crystal; symmetry; system; experiment; theory; remark; result
caesium hexafluoroantimonate; R-3; -; refractive index = 1.4 (powder, at 589 nm, in the basal plane, grain immersion in white light); PBE+D3(BJ); -; "ε∞ (isotropic average) 2.261; mean long-wavelength refractive index 1.504; linear birefringence (e-ray index minus o-ray index) 0.013"
vanadium(II) iodide; P-3m1; -; -; PET-OMat-S+D3(BJ) (machine-learned potential); -; "VRH shear modulus G 14.95 GPa; Young's modulus E in the Hill approximation 36.93 GPa; elastic stiffness coefficient c11 66.13 GPa; elastic stiffness coefficient c12 15.61 GPa; elastic stiffness coefficient c13 10.24 GPa; elastic stiffness coefficient c33 26.50 GPa"
AsRbSeZn2; I-4m2; -; -; DFT-LDA; -; enthalpy of formation -0.39 eV atom⁻¹
C2NbZr; P4/mmm; -; -; DFT (PBEsol); -; mean atomic volume 11.8 Å³ per atom
Mo3Se4Te4Ti; P3m1; (0001)-plane biaxial strain: +1%; -; PBE+D3(BJ); -; "a-axis lattice constant 3.442 Å; lattice parameter c 26.17 Å; ρ_calc 7.187 g cm⁻³; mean nearest-neighbour distance 2.618 Å; shortest Se–neighbor distance in the first coordination shell 2.516 Å; maximum first-shell Se–neighbour separation r_max 2.564 Å"
Fe3PtSeTe3; P3m1; -; -; DFT (PBEsol); doubtful; "ρ_calc 9.678 g cm⁻³; mean nearest-neighbour distance 2.541 Å; a-axis lattice constant 3.995 Å; ⟨d⟩ from the Fe site to its 8 NNs 2.590 Å"
w-BN; P63mc; +2% uniaxial strain along [0001]; unstrained BN (F-43m): volume = 5.91 Å³/atom (diffraction); r2SCAN meta-GGA; -; mean atomic volume 6.0 Å³ per atom
ordered Sc1.5Al0.5YN3; C2/m; -; -; PET-MAD-S 1.6 (machine-learned potential); -; mean atomic volume 12.0 Å³ per atom
Co2AsI; -; sheet; -; HSE06 hybrid DFT; doubtful: this k-mesh is coarse for a metal; workfunction 4.48 eV
rock-salt LaS; Fm-3m; +1% biaxial strain in the (001) plane; unstrained LaS (Fm-3m): volume = 24.24 Å³/atom (diffraction); DFT (PBE); -; mean atomic volume 25.8 Å³ per atom
wolframite-type ScTaO4; P2/c; -; -; MS2; doubtful: it includes the strain energy of another functional's geometry; relative total energy (P-4m2 phase taken as zero) -143.5 meV/atom
GeS12Si2Sn3; P2; under 2.5 GPa pressure; -; DFT (PBE); without LO-TO splitting; highest phonon wavenumber at q = 0 (without LO–TO splitting) 527 cm-1
titania; Pca2_1; keeping the HfO2 lattice; unstrained TiO2 (anatase, I41/amd): smallest direct gap = 3.98 eV (experiment quoted from earlier work); DFT (PBEsol); -; computed lowest direct bandgap 2.000 eV
CoP2Zr; P4/nmm; uniaxial [001] strain of +2%; -; DFT (PBE); -; frequency of the lowest Γ-point optical mode (negative values denote imaginary frequencies) 95.31 cm-1
CoFe2Pt; Cmcm; strained +3% in shear between [010] and [100]; -; DFT (PBEsol); -; "mean nearest-neighbour distance 2.420 Å; shortest Pt–neighbor distance in the first coordination shell 2.505 Å; maximum first-shell Pt–neighbour separation r_max 2.932 Å"
Co3FeMnNi3; R-3m; -; -; DFT (PBEsol); -; enthalpy of formation 0.00 eV atom⁻¹